Simulation summary

Formula  Symmetry  System  Theory  Remark  Result  measured
Cu2Au (110)  No. 139  t_film = 8.6 Å  GGA-PBEsol  -  density of states within about 0.2 eV of the Fermi level 0.314 states/eV per atom  -
Zn3MgCsP3  No. 25  -  r2SCAN-L  -  calculated band gap 0.76 eV  -
ScZrPSe  R3m  neutral P-on-Se antisite, 52-atom cell, from the pure elements  r2SCAN+D3(BJ)  -  formation energy 0.54 eV  -
scheelite-type RbO4I  -  -  HSE  -  lattice constant a 6.008 Å; lattice constant c 13.13 Å; density 3.873 g/cm³; mean distance to the nearest neighbour 1.961 Å; shortest distance between two atoms 1.760 Å  a = 5.87, c = 12.94 Å (scheelite type), density 3.918 g/cm³ (tetragonal H0_4)
Ga2Au  No. 139  Zn(Ga) center, -1% (001) epitaxial strain, dopant fraction 1/16  vdW-DF-C09  -  density of states within about 0.4 eV of the Fermi level 0.301 states/eV per atom  -
ZnPd2LaMg  No. 119  -  SOGGA  doubtful: it includes the strain energy of another functional's geometry  formation energy -0.57 eV per atom  -
GaCoIrV  No. 216  -  AM05  -  density of states within about 0.4 eV of the Fermi level 0.672 states/eV per atom; spin polarisation near the Fermi level 62.03 %; largest spin moment on one atom 1.321 μB  -
MgBi2O4  C2/m  -  SevenNet-0+D3(BJ) (machine-learned potential)  -  volume 14.6 Å³ per atom  -
MnCuNaSe2  No. 8  As(Se) center (next to 1 Cu and 3 Mn), site fraction 1/12  HSE  -  calculated widest gap near the Fermi level 1.455 eV; calculated gap between filled and empty levels 0.000 eV; net spin moment of the cell 1 μB; largest spin moment on one atom 4.387 μB  -
SnCu2Pd2  No. 12  Zn(Pd) center, site fraction 1/12  HSE  -  substitution energy 0.59 eV  -
Na3Sr3Sb2Bi  -  (10-10) thin film, slab thickness of about 14 Å, indexed in the ordered cell, Sr atoms nearest the surface replaced with Eu  GGA-PBEsol  -  largest spin moment on one atom 6.918 μB  -
InGa4AlAs6  P3  -  HSE  -  calculated band gap 1.18 eV  -
Ni2Pt3Co (010)  No. 65  t_film = 11.4 Å  GAM  doubtful: it includes the strain energy of another functional's geometry  surface energy 1.95 J/m²  -
Al2NiSr  No. 63  -  HSE  -  calculated band gap 0.00 eV  -
GaKSb4  No. 62  Al(Ga) center, site fraction 1/8  GGA-PBEsol  -  substitution energy 0.05 eV  -
Al6PtLa2Si4  No. 166  -  PET-OMat-S (machine-learned potential)  -  shear modulus (Hill average) 35.40 GPa; Young's modulus (Hill average) 92.82 GPa; elastic constant C11 135.5 GPa; elastic constant C12 61.90 GPa; elastic constant C13 51.90 GPa; elastic constant C33 134.2 GPa  -
W4C3 (11-20)  No. 166  t_film = 7.5 Å  GGA-PBEsol  -  work function 4.70 eV  -
Ag6Pt5  No. 8  V(Pt)^0 center (next to 7 Ag and 5 Pt), calculated in a cell of 33 atoms  GGA-PBEsol  -  density of states within about 0.4 eV of the Fermi level 0.584 states/eV per atom  -
Ga3Zr5  -  (101) thin film, ca. 7 Å thick  HSE12s  -  work function 3.73 eV  -
AlZn2Y4Mg  No. 166  -  r²SCAN  -  density of states within about 0.2 eV of the Fermi level 0.853 states/eV per atom  -
CrSbS3  Pnma  (001) surface, 6.3 Å film  r2SCAN+rVV10  -  surface energy 0.31 J/m²  -
Al8Zr3Y  No. 156  -  WC  -  density of states within about 0.4 eV of the Fermi level 0.427 states/eV per atom  -
IrAgCuBr6  No. 146  -  r2SCAN+D3(BJ)-ATM  doubtful: it includes the strain energy of another functional's geometry  energy of mixing from Ag2IrBr6 and Cu2IrBr6 in the R-3 structure -0.221 meV/atom  -
ScY2LaO6 (010)  No. 8  t_film = 3.7 Å  HSE  -  surface energy 0.94 J/m²  -
GeSi3  Pm  neutral Si vacancy (site 10 of 12), 32-atom cell, Ge-rich  HSE  doubtful: it includes the strain energy of another functional's geometry  formation energy 3.21 eV  -
InI2  No. 52  -  GGA-PBEsol  -  volume 41.1 Å³ per atom  volume 42.98 Å³/atom (diffraction)
Sr2PtAuAl12  I4/mmm  -  HSE  -  calculated band gap 0.00 eV  -
ZnHg2O3  No. 36  -  MACE-MPA-0+D3(BJ) (machine-learned potential)  -  lowest optical phonon at the zone centre (negative if imaginary) 28.65 cm⁻¹  -
CuGeAsS (11-20)  No. 160  t_film = 3.8 Å  r²SCAN  -  electron affinity 4.18 eV  -
TiZrC (110)  No. 12  t_film = 12.2 Å  GGA-PBEsol  -  density of states within about 0.2 eV of the Fermi level 0.798 states/eV per atom  -
Al2Ir6B  -  (111) thin film, slab thickness of about 9 Å, indexed in the ordered cell, Al atoms nearest the surface replaced with Ga  LDA  -  work function 5.42 eV  -
BiGaSn2In4  No. 115  -  r²SCAN  -  calculated band gap 0.00 eV  -